Simulation summary

With DFT-LDA, we obtain for rhombohedral Co2AgAl2 [R-3m, #166] a density of states within about 0.2 eV of the Fermi energy of 0.910 states/eV per atom, a DOS spin polarization near E_F of -53.40 % and a largest atomic spin magnetic moment of 1.120 Bohr magnetons.
Calculations on monoclinic HfNbIr2O8 [C2/m, #12] (+2% axial strain along [001] at fixed cross-section) with DFT (PBE) yield a density of states within about 0.4 eV of the Fermi energy of 0.320 states/eV per atom, an elastic strain energy of 3.703 meV/atom and a stress along the uniaxial loading direction (positive for tension) of 5.478 GPa.
With DFT (PBE), we obtain for tetragonal ordered Sc0.5Al0.5N [P4/mmm, #123] (under biaxial strain of +2% in the (110) plane) (remark: doubtful) a minimum optical phonon frequency ω_min at the Γ point (imaginary modes negative) of -116.9 cm-1 and an average ε_∞ of 9.331.
Calculations on trigonal Mg3P2 [P-3m1, #164] with PET-OMat-S (machine-learned potential) yield a C44 of 28.82 GPa, a Poisson's ratio (Hill) of 0.312, a longitudinal acoustic velocity (polycrystalline average) of 6.521 km s⁻¹, a transverse acoustic velocity v_T in polycrystalline form of 3.405 km s⁻¹ and a θ_D from the mean sound velocity of 420.4 K.
Calculations on monoclinic ordered Sn0.5Si0.5Ge4C [Cm, #8] (under biaxial strain of +1.6% in the (010) plane) with PBE+D3(BJ) yield a density of states within about 0.4 eV of the Fermi energy of 0.107 states/eV per atom.
Calculations on Pb3SSe2 [C2/m] (+3.6% biaxial strain in the (001) plane, other dimensions held) with HSEsol yield a calculated direct band gap of 0.939 eV.
With DFT (PBEsol), we obtain for cubic perovskite KMnF3 [Pm-3m, #221] a volume of 14.6 Å³/atom. In the lab, KMnF3 (Pm-3m) shows a volume of 14.68 Å³/atom (240 K, diffraction).
Calculations on InCrF4 [P-43m] with DFT (PBE) yield a ΔE_f of -2.04 eV/atom.
With PBE+U, we obtain for tetragonal BaSr2Mn2O6 [I4/mmm, #139] a largest atomic spin magnetic moment of 3.830 Bohr magnetons.
With HSE06@PBE, we obtain for orthorhombic ordered Ga0.6Al0.4P0.4As0.6 [Imm2, #44] a calculated band gap of 2.02 eV.
With rVV10, we obtain for a two-dimensional structure of GeS (biaxial strain ε_∥ = +2%) a minimum optical phonon frequency ω_min at the Γ point (imaginary modes negative) of 85.69 cm-1.
With WC, we obtain for hexagonal NaTlO [P6_3mc, #186] (under biaxial strain of +0.5% in the (0001) plane) a calculated direct band gap of 1.551 eV.
Calculations on monoclinic InGa3Al2N6 [Cm, #8] with DFT (PBEsol) (remark: doubtful: it includes the strain energy of another functional's geometry) yield a ΔE_f of -0.78 eV/atom.
Calculations on Sn3Ge3Si6N16 [P1] (-1.5% biaxial strain in the (010) plane) with DFT (PBEsol) yield a calculated direct band gap of 2.678 eV.
With DFT-LDA, we obtain for hexagonal diamond Si (under biaxial strain of +1% in the (10-10) plane) (remark: without LO-TO splitting) a top zone-centre optical mode of 509 cm-1. Experiment gives unstrained Si (4-layer polytype, P63/mmc) a highest zone-centre phonon of 516 cm⁻¹ (powder, Raman at room temperature).
Calculations on MoN [P63/mmc] (+3% biaxial strain in the (0001) plane, other dimensions held) with r2SCAN meta-GGA yield a density of states within about 0.2 eV of the Fermi energy of 0.413 states/eV per atom.
Calculations on trigonal LiAsO2 [P3m1, #156] with PBE+rVV10L yield a m_e* of 1.06 m₀.
With DFT (PBE), we obtain for trigonal ordered Si0.5Ge0.5 [P-3m1, #164] (under biaxial strain of +4.5% in the (0001) plane) a lattice parameter a of 4.130 Å, a cell length c of 19.37 Å, a density of 3.508 g/cc, a mean distance to the closest neighbouring atom of 2.456 Å, a minimum distance from Si to its nearest neighbors of 2.449 Å and a longest Si bond length in the first coordination shell of 2.506 Å.
Calculations on orthorhombic ordered Hf0.5Zr0.25Ti0.25O2 [Pmm2, #25] (at 4.5 GPa) with r2SCAN meta-GGA yield a longest Ti bond length in the first coordination shell of 1.965 Å and a relative volume change of -2.393 %.
With PET-OMat-S (machine-learned potential), we obtain for CdMnTe2 [R3m] (remark: not the ground state) an energy relative to the P-3m1 phase of -104.7 meV/atom.
Calculations on tetragonal Cs2FCl [P4/mbm, #127] with vdW-DF-C09 yield a volume of 29.4 Å³/atom.
Calculations on CrNi2P2O8 [P21/c] with PBE+U yield a ΔE_f of -2.25 eV/atom.
With DFT-LDA, we obtain for monoclinic Fe2PtPdNi8 [P2/m, #10] (under biaxial strain of +3% in the (001) plane) a density of states within about 0.4 eV of the Fermi energy of 1.157 states/eV per atom, a DOS spin polarization near E_F of -58.68 % and a largest atomic spin magnetic moment of 2.941 Bohr magnetons.
With r2SCAN meta-GGA, we obtain for NiAs-type MnSe (under biaxial strain of +2% in the (0001) plane) a largest atomic spin magnetic moment of 4.360 Bohr magnetons, an elastic strain energy of 6.555 meV/atom and a mean in-plane stress (negative in compression) of 2.623 GPa.
Calculations on Sn5Ge7 [P3] (+3.6% shear strain between [0001] and [11-20]) with PET-OMat-S (machine-learned potential) yield an elastic strain energy of 2.931 meV/atom and a shearing stress of 0.919 GPa.
With DFT (PBEsol), we obtain for a two-dimensional structure of HgNbSeS2 a mean distance to the closest neighbouring atom of 2.334 Å, a thickness d from the bottommost to the topmost atom of 5.886 Å, a lattice parameter a of 6.175 Å, a lattice parameter b of 6.525 Å and a ⟨d_NN⟩ (Nb site, 3-fold coordination) of 2.297 Å.
With PET-OMat-S (machine-learned potential), we obtain for NiFe [C2/m] (+3% uniaxial strain along [010]) a volume of 11.4 Å³/atom. Measurements on unstrained NiFe (P4/mmm) find a volume of 11.49 Å³/atom (diffraction).
Calculations on tetragonal ordered CdS0.5Se0.5 [P4/mmm, #123] with DFT (PBEsol) yield a volume of 21.1 Å³/atom.
Calculations on CsBiO3 [Pm-3m] with PET-OMat-S (machine-learned potential) yield a volume of 17.3 Å³/atom.
With WC, we obtain for cubic LuS [Fm-3m, #225] (lattice fixed to that of YS) a density of states within about 0.2 eV of the Fermi energy of 0.474 states/eV per atom and a mean Fermi speed of 8.319 10⁵ m/s.
With PET-OMAD-S (machine-learned potential), we obtain for orthorhombic ordered In0.25Al0.75Sb [Pmm2, #25] a volume of 30.3 Å³/atom.
Calculations on ZrGeSi2O8 [P2/m] (-2% biaxial strain in the (100) plane) with DFT-LDA yield a m_e* of 0.72 m₀.